{"compound": "Pb2Zn5S5Se2", "space_group": "R3m", "method": "r²SCAN", "calculated smallest valence-to-conduction band gap at the same k-point [eV]": 1.368}
{"compound": "orthorhombic hafnium trisulfide (HfS3)", "space_group": "No. 63", "method": "DD-RSH-CAM", "calculated smallest valence-to-conduction band gap at the same k-point [eV]": 1.965, "measured": "HfS3 (monoclinic ZrSe3-type, P21/m): smallest direct gap = 2.3 eV (nanostructure, UV-vis-NIR absorption)"}
{"compound": "tetragonal germanium diselenide (GeSe2)", "space_group": "No. 92", "system": "[100]–[001] shear strain: +1.5%", "method": "HSE", "calculated smallest valence-to-conduction band gap at the same k-point [eV]": 2.459, "median of the optical transition energies [eV]": 5.499, "measured": "unstrained GeSe2 (P21/c): band gap = 2.5 eV (crystalline)"}
{"compound": "orthorhombic CH4N2Se", "space_group": "No. 18", "method": "optB88-vdW", "calculated smallest valence-to-conduction band gap at the same k-point [eV]": 2.971}
{"compound": "rhombohedral C6H12N3OP", "space_group": "No. 160", "system": "P = 8 GPa", "method": "HSE12s", "calculated smallest valence-to-conduction band gap at the same k-point [eV]": 5.811, "direction-averaged hole mass mh (harmonic mean) [m₀]": 1.792}
{"compound": "monoclinic TiHfS3Se", "space_group": "No. 6", "system": "under biaxial strain of +1% in the (100) plane", "method": "HSE06+D3", "calculated smallest valence-to-conduction band gap at the same k-point [eV]": 1.057, "E(ε) − E(0) [meV per atom]": 1.862, "average in-plane stress (σxx + σyy)/2 (tensile > 0) [GPa]": 1.609}
{"compound": "anatase titanium dioxide", "space_group": "No. 141", "system": "[001]–[110] shear strain: +0.75%", "method": "GFN1-xTB (tight binding)", "calculated smallest valence-to-conduction band gap at the same k-point [eV]": 1.779, "measured": "unstrained TiO2 (anatase, I41/amd): smallest direct gap = 3.98 eV (experiment quoted from earlier work)"}
{"compound": "tetragonal Ga2In3P4As", "space_group": "No. 119", "system": "P = 1.5 GPa", "method": "HSE", "calculated smallest valence-to-conduction band gap at the same k-point [eV]": 1.565}